## Mg<sub>3</sub>BN<sub>3</sub> (P4/mmm)
evGW0@r2SCAN results
calculated lowest direct band-gap energy E<sub>dir</sub>: 2.204 eV

## Au5Li4 (I4/mmm)
GGA-PBEsol results
average volume per atom: 15.8 Å³/atom

## Sc<sub>4</sub>BiTe<sub>2</sub>Se (I4/mmm)
MACE-MPA-0 (machine-learned potential) results
E<sub>form</sub>: -1.11 eV/atom

## FeSb<sub>2</sub>O<sub>6</sub> (P-31m)
GGA-PBEsol results
v<sub>t</sub> (polycrystal): 3.106 km/s
Debye temperature Θ<sub>D</sub> from the average sound velocity: 456.6 K

## Ag<sub>2</sub>CdSiSe<sub>3</sub>Te (Cm), at a pressure of 1 GPa
GGA-PBEsol results
remark: doubtful: the gap is so narrow that the bands may be inverted
reciprocal of the direction-averaged inverse hole effective mass: 0.754 m0

## B19 TiAu (Pmma), at a pressure of 5 GPa
OFR2 results
remark: doubtful
net magnetization: 0.49 μB/atom

## Ge<sub>4</sub>S<sub>2</sub>SeTe (R3m), R3m chemical order, 30% hetero-pairs
GGA-PBEsol results
remark: doubtful: it relaxed to a cell whose proportions differ from the given one's by over 8%
E<sub>form</sub>: -0.21 eV/atom

## La<sub>4</sub>Zr<sub>3</sub>TiBi<sub>2</sub>Sb<sub>2</sub> (C2)
PET-OMat-S (machine-learned potential) results
remark: without LO-TO splitting
ω<sub>max</sub>(Γ): 190 1/cm

## VMn (Imma)
r²SCAN results
average volume per atom: 11.7 Å³/atom
measured: VMn (Pm-3m): volume = 12.19 Å³/atom (diffraction)

## intermetallic Nb<sub>4</sub>Zn<sub>3</sub> (P6/mmm)
LDA results
average volume per atom: 15.3 Å³/atom

## Sc2CrNi9 (P4/mmm), +1.5% uniaxial strain along [001]
BEEF-vdW results
net magnetization: 0.09 μB/atom

## Rb<sub>2</sub>K<sub>2</sub>Zn<sub>2</sub>SiGe (Cm), Cm chemical order, 50% hetero-pairs
GGA-PBEsol results
E<sub>form</sub>: -0.05 eV/atom

## C<sub>6</sub>H<sub>8</sub>N<sub>3</sub>O<sub>5</sub>Re (P-1)
r2SCAN+D3(BJ) results
remark: doubtful
CBM effective mass: 6.90 m0

## tin selenide (SnSe<sub>2</sub>) (P6<sub>3</sub>/mmc)
SG4 results
remark: doubtful: it includes the strain energy of another functional's geometry
relative energy E<sub>rel</sub> (reference: P21/c structure): 93.04 meV atom⁻¹

## β-Sn (I4<sub>1</sub>/amd)
r²SCAN results
unit-cell parameter a: 5.861 Å
lattice constant c: 3.215 Å
mass density: 7.139 g/cm³
mean NN distance: 3.039 Å
shortest Sn–neighbor distance in the first coordination shell: 3.039 Å
d<sub>max</sub> from Sn to its first coordination shell: 3.215 Å
measured: a = 5.82, c = 3.17 Å (white, tetragonal), density = 7.31 g/cm³ (white, tetragonal, 298 K)

## intermetallic TiAg<sub>8</sub> (I4/mmm)
PBEsol+SOC results
DOS within ~0.2 eV of E<sub>F</sub>: 0.683 states/eV per atom
maximum local spin moment: 0.838 μB
largest absolute orbital contribution to an atom's magnetic moment: 0.008 μB

## intermetallic CrNb<sub>4</sub> (C2/m)
HSE06 results
calculated energy gap: 0.00 eV

## intermetallic VAl<sub>2</sub>Fe (Cccm)
GGA-PBEsol results
mass density: 5.086 g/cm³
mean NN distance: 2.601 Å
unit-cell parameter a: 5.203 Å
b-axis length: 7.737 Å
lattice constant c: 5.215 Å

## Y2Au6Al (C2/m)
MACE-MPA-0 (machine-learned potential) results
E<sub>form</sub>: -0.66 eV/atom

## Sr<sub>5</sub>Bi<sub>2</sub>OTe (P4/mmm), at a pressure of 3 GPa
GGA-PBEsol results
average volume per atom: 30.3 Å³/atom

## indium gallium tantalum oxide (InGaTa<sub>2</sub>O<sub>8</sub>) (Cm)
GGA-PBEsol results
E<sub>form</sub>: -2.44 eV/atom

## potassium thallium bromide (KTlBr<sub>2</sub>) (R-3m)
MS2 results
calculated lowest direct band-gap energy E<sub>dir</sub>: 3.585 eV

## Ca<sub>3</sub>Hg<sub>3</sub>As<sub>2</sub>Sb (P-62m)
GGA-PBEsol results
remark: doubtful: the cell is unstable against strain in DFT
Hill-averaged shear modulus G<sub>H</sub>: 6.08 GPa
Young's modulus E in the Hill approximation: 17.56 GPa
single-crystal elastic constant C11: 65.88 GPa
single-crystal elastic constant C12: 59.10 GPa
single-crystal elastic constant C13: 31.88 GPa
single-crystal elastic constant C33: 85.38 GPa

## intermetallic Ru<sub>2</sub>In<sub>3</sub>Pb (Fmmm)
r2SCAN+SOC results
DOS within ~0.4 eV of E<sub>F</sub>: 0.528 states/eV per atom